Simulation summary

| Compound | Space group | Theory | Volume [Å³ per atom] | experiment |
|---|---|---|---|---|
| rubidium silver yttrium chloride (RbAg$_2$YCl$_6$) | R3, #146 | r²SCAN+rVV10 | 27.2 | - |
| KGeBS$_4$ | P2$_1$, #4 | r²SCAN | 23.7 | - |
| Mg$_6$ZrBi intermetallic | Amm2, #38 | r²SCAN | 23.0 | - |
| francium vanadium telluride (FrV$_5$Te$_8$) | C2/m, #12 | r²SCAN+rVV10 | 27.3 | - |
| Ca$_6$MgNi intermetallic | R-3m, #166 | r²SCAN | 36.8 | - |
| CeSbO4Cl | C2/m | r²SCAN | 17.6 | - |
| MgPdZn$_2$Ga intermetallic | Cmcm, #63 | r²SCAN | 16.0 | - |
| yttrium scandium arsenide (YScAs$_2$) | R-3m, #166 | r²SCAN | 22.6 | - |
| CrRhPt$_{14}$ intermetallic | P4/mmm, #123 | r²SCAN | 15.1 | - |
| NiEuIO$_6$ | P312, #149 | r²SCAN | 12.8 | - |
| NiRh$_{14}$Ir intermetallic | Amm2, #38 | r²SCAN | 13.6 | - |
| Ba$_3$Mg$_3$Ag$_2$ intermetallic | Pnma, #62 | r²SCAN | 34.1 | - |
| lanthanum yttrium molybdenum oxide (LaY$_3$Mo$_4$O$_{14}$) | P-1, #2 | r²SCAN+U | 12.7 | - |
| Y3Cu2Sn4 | C2/m | r²SCAN | 23.7 | - |
| TiAu4Zn | C2/m | r²SCAN | 16.6 | - |
| V$_3$WP$_6$O$_{24}$ | P1, #1 | r²SCAN+U | 13.1 | - |
| Cu7Cd4As | Pnnm | r²SCAN | 14.8 | volume 14.93 Å³/atom (293 K, diffraction) |
| barium copper molybdenum oxide (Ba$_2$CuMoO$_6$) | I4/mmm, #139 | r²SCAN+U | 13.4 | - |
| CuTi2Se4 | C2/m | r²SCAN | 19.6 | - |
| ScNbW$_4$ intermetallic | F-43m, #216 | r²SCAN | 17.8 | - |
| barium tungsten phosphide (Ba$_3$WP$_4$) | Pbca, #61 | r²SCAN+rVV10 | 32.0 | - |
| Sr2MgAu2 | Immm | r²SCAN | 27.8 | - |
| In$_2$Ga$_6$Sn intermetallic | P-3m1, #164 | r²SCAN | 21.5 | - |
| intermetallic KTi3Bi5 | P6/mmm | r²SCAN+rVV10 | 29.1 | - |
| barium gold tin telluride (BaAuSnTe$_3$) | P2$_1$/m, #11 | r²SCAN+rVV10 | 33.3 | - |
| Pd$_3$AgAu$_{12}$ intermetallic | P4/mmm, #123 | r²SCAN | 17.0 | - |
| MnAsF2 | Pm | r²SCAN+U+rVV10 | 18.4 | - |
| cesium iron chloride (CsFeCl$_4$) | Pnma, #62 | r²SCAN+U+rVV10 | 31.5 | volume 32.85 Å³/atom (diffraction) |
| Ni5PdTe8 | F-43m | r²SCAN | 22.3 | - |
| rubidium gallium plutonium oxide (Rb$_2$GaPu$_3$O$_{12}$) | C2/m, #12 | r²SCAN+U | 16.9 | - |
| Ra$_2$EuB$_2$O$_6$ | C2/m, #12 | r²SCAN | 15.4 | - |
| MnGeO$_2$Br | P2$_1$/m, #11 | r²SCAN+U+rVV10 | 16.6 | - |